DFT results

marcasite-type cobalt diarsenide | derived from a Pourbaix diagram (r²SCAN, with tabulated energies of ions and oxides) | maximum Pourbaix decomposition energy per Co atom at pH 0 from −0.2 to 0.2 V: 1.4 eV